Calculated properties

- PAsO$_{4}$ [Pnma], two-dimensional structure, 3 layers thick: LDA CBM depth below vacuum 5.00 eV
- AlGa$_{7}$Te$_{2}$Se$_{2}$S$_{4}$, two-dimensional structure: RPBE (remark: doubtful) CBM depth below vacuum 3.54 eV
- Al$_{3}$N$_{2}$As, (100)-oriented film, film thickness ~10 Å, plane indexed on the ordered lattice, Sb replacing the outermost As atoms: HSEsol CBM depth below vacuum 3.65 eV
- MgHgZn$_{2}$O$_{4}$ (11$\bar{2}$0) [P3m1], thickness t = 5.0 Å: r²SCAN CBM depth below vacuum 4.34 eV
- rock-salt tin(II) selenide (110) [Fm$\bar{3}$m], thickness t = 8.4 Å: LDA CBM depth below vacuum 4.18 eV; vs measured: SnSe (orthorhombic (GeS-type, Pnma)): electron affinity 4.03 eV ((100) face, photoemission plus optical absorption)
- MoW$_{2}$S$_{6}$ [Cm], two-dimensional structure, 1-layer: GGA-PBE CBM depth below vacuum 3.99 eV
- Zn$_{3}$SeTe$_{2}$ (11$\bar{2}$0) [P3m1], thickness t = 4.2 Å: GGA-PBEsol CBM depth below vacuum 3.10 eV
- GeSb2Te4, neutral Te-on-Ge antisite in a sheet, 28-atom cell: HSE06@PBE (remark: doubtful) CBM depth below vacuum 3.93 eV